compound & space group & system & method & remark & result & lab value \\
\hline
Sn2GeSiS8 & Cmm2 & - & MACE-MPA-0 (machine-learned potential) & - & volume 21.7 Å³/atom & - \\
Co3NiSi8 & Cmmm & +1.6% biaxial strain in the (001) plane & PBEsol & - & lattice constant a 7.639 Å; lattice constant b 10.82 Å; lattice constant c 3.714 Å; density 4.977 g/cm³; mean distance to the nearest neighbour 2.307 Å; shortest distance from Ni to its first shell of neighbours 2.329 Å & - \\
Na2CaNI & P4/mmm & +1.5% uniaxial strain along [100] & PET-OMat-S (machine-learned potential) & - & energy relative to the unstrained cell 0.700 meV/atom; uniaxial stress, positive in tension 0.638 GPa & - \\
SrGdO2Br & Cmcm & - & PBE+U & - & magnetic moment 0.00 μB/atom & - \\
VWSi4 & Amm2 & - & PBE & - & formation energy -0.13 eV/atom & - \\
BiSb3SeTe5 & Imm2 & +1.5% biaxial strain in the (001) plane & PBEsol & - & volume 30.6 Å³/atom & - \\
H4FeO2Cl2 & C2/m & +1.5% biaxial strain in the (010) plane, other dimensions held & HSE06 & - & magnetic moment 0.44 μB/atom & unstrained H4FeO2Cl2 (C2/m): saturation moment per atom 0.4722 μB (in a saturating field, 4 K, static-field magnetization) \\
Y2O2Se (yttrium oxyselenide) & I4/mmm & - & HSE06 & - & calculated band gap 3.08 eV & - \\
GeSi13 & R3m & -3% uniaxial strain along [1-100], other dimensions held & GFN1-xTB (tight binding) & - & energy relative to the unstrained cell 9.916 meV/atom; uniaxial stress, positive in tension -4.913 GPa & - \\
CoPtNi2Si4 & P2_1/m & +1.6% biaxial strain in the (001) plane, other dimensions held & SevenNet-0 (machine-learned potential) & - & energy relative to the unstrained cell 7.184 meV/atom; mean in-plane stress, positive in tension 5.398 GPa & - \\
VSnS2Se2 & P3m1 & -0.8% biaxial strain in the (0001) plane & LDA & - & magnetic moment 0.17 μB/atom & - \\
InGa3Te4 & P3m1 & - & PET-MAD-S 1.6+D3(BJ) (machine-learned potential) & - & bulk modulus 28 GPa & - \\
BiInGa2O6 & R3 & - & PBE & - & density 7.473 g/cm³; mean distance to the nearest neighbour 2.047 Å; lattice constant a 5.412 Å; lattice constant c 14.69 Å; mean distance from the Bi site to its 6 nearest neighbours 2.401 Å & - \\
GeC (germanium carbide) & P-6m2 & - & r2SCAN & - & density 6.332 g/cm³; mean distance to the nearest neighbour 2.236 Å; lattice constant a 3.048 Å; lattice constant c 2.758 Å; shortest distance from Ge to another atom 2.236 Å & - \\
LiAuS & Fddd & +1% biaxial strain in the (100) plane & HSE06@PBE & - & calculated smallest direct gap 2.136 eV & - \\
ordered GeS0.5Se1.5 & C2 & -1% biaxial strain in the (100) plane & r2SCAN & - & calculated smallest direct gap 2.199 eV & - \\
In3NPAs & P3m1 & +4.5% biaxial strain in the (0001) plane & PET-OMAD-S (machine-learned potential) & - & energy relative to the unstrained cell 33.98 meV/atom; mean in-plane stress, positive in tension 5.080 GPa & - \\
AlCu & P-1 & +2% uniaxial strain along [001], other dimensions held & PBE & - & density of states within about 0.2 eV of the Fermi level 0.229 states/eV per atom; energy relative to the unstrained cell 3.570 meV/atom; uniaxial stress, positive in tension 4.027 GPa & - \\
Si2N2O & Cmc21 & +3.6% biaxial strain in the (010) plane & PBEsol & - & lowest optical phonon at the zone centre (negative if imaginary) 177.9 cm⁻¹; mean electronic relative permittivity 3.422; long-wavelength refractive index (mean over directions) 1.850 & unstrained Si2N2O (sinoite, Cmc21): refractive index 1.855 (at 589 nm, middle principal value) \\
ordered Mg0.75Zn0.25O & Pmm2 & +1.5% biaxial strain in the (010) plane & PBEsol & - & lowest optical phonon at the zone centre (negative if imaginary) 94.28 cm⁻¹; mean electronic relative permittivity 3.415; long-wavelength refractive index (mean over directions) 1.848 & - \\
B2 ZrRu & Pm-3m & +2.4% biaxial strain in the (001) plane & PET-OMAD-S (machine-learned potential) & without LO-TO splitting & highest zone-center phonon 165 cm-1 & - \\
Bi2FeAlO6 & P4/mmm & - & MACE-MPA-0 (machine-learned potential) & - & volume 11.5 Å³/atom & - \\
Ge2BiSbS5 & R3m & - & r2SCAN & doubtful: it includes the strain energy of another functional's geometry & formation energy -0.21 eV/atom & - \\
AuIn2 & Fm-3m & - & PBE & - & density of states within about 0.2 eV of the Fermi level 0.351 states/eV per atom; mean Fermi velocity 11.56 10⁵ m/s; shear modulus (Hill average) 16.68 GPa; Young's modulus (Hill average) 45.40 GPa; elastic constant C11 75.91 GPa; elastic constant C12 43.87 GPa & - \\